DFT results

formula	space group	theory	result	experimental value
CsMo3O9	No. 12	r2SCAN+U	net magnetic moment μ 0.00 μB per atom	-
AlH3	R-3c	r²SCAN	calculated band-gap energy 3.01 eV	optical gap = 3.72 eV (powder, UV-vis diffuse reflectance absorption edge)
FeVF6	No. 148	r²SCAN	average volume per atom 12.6 A^3/atom	-
AgBiOSe	No. 129	vdW-DF-cx	net magnetic moment μ 0.00 μB per atom	-